Calculated properties

| Crystal | Space group | Case | experiment | Functional | Remark | Volume [Å³ per atom] |
|---|---|---|---|---|---|---|
| trigonal Al₂Au₂Ni₂TaZr | P3m1 | - | - | PET-OMat-S (machine-learned potential) | - | 16.3 |
| triclinic HgSn₂Cd₂Te₅ | P1̄ | ordering with P1̄ symmetry, 44% of pairs unlike | - | PET-OMAD-S (machine-learned potential) | - | 28.3 |
| orthorhombic PtCoFe₂La₂B₄ | C222 | - | - | PET-MAD-S 1.6 (machine-learned potential) | - | 14.1 |
| Au2Pb5 | R-3m | at 1 GPa | - | DFT (PBEsol) | - | 27.9 |
| tetragonal TaZrK₂N₆ | P4/mmm | ordering with P4/mmm symmetry, 33% of pairs unlike | - | PET-MAD-S 1.6 (machine-learned potential) | - | 14.9 |
| monoclinic C₆H₂F₄ | P2₁/c | at a pressure of 8 GPa | C6H2F4 (P21/c) at ambient pressure: volume 11.81 Å³/atom (173 K, diffraction) | vdW-DF3-opt2 | - | 8.4 |
| CuAu-I-type NiMn | - | - | volume 11.89 Å³/atom (diffraction) | DFT (PBEsol) | doubtful: it relaxed to a cell whose proportions differ from the given one's by over 8% | 11.0 |
| Ag2CdZn3Ga2S8 | P1 | at 8 GPa | - | SevenNet-l3i5+D3(BJ) (machine-learned potential) | - | 19.2 |
| monoclinic PtTaS₂Te₂ | P2/m | - | - | rev-vdW-DF2 | - | 23.1 |
| InGeP | P3m1 | - | - | PET-OMat-S (machine-learned potential) | - | 25.7 |
| Ni3AuIn2 | P6/mmm | -2.4% biaxial strain in the (0001) plane | - | DFT-LDA | - | 15.3 |
| NbMoIr6 | P-6m2 | - | - | PET-OMAD-S (machine-learned potential) | - | 14.4 |
| hexagonal Ba₂Zn₂GeSn | P6̄m2 | +1.5% [0001] uniaxial strain | - | r2SCAN meta-GGA | - | 30.0 |
| rhombohedral VSi₃C₄ | R3m | - | - | r2SCAN meta-GGA | - | 10.7 |
| CdZn5S4Te2 | R3 | - | - | r2SCAN-L | - | 23.4 |
| monoclinic CoCaF₅ | C2/m | ε_biax = -2% in the (001) plane | - | HSE06 hybrid DFT | - | 14.1 |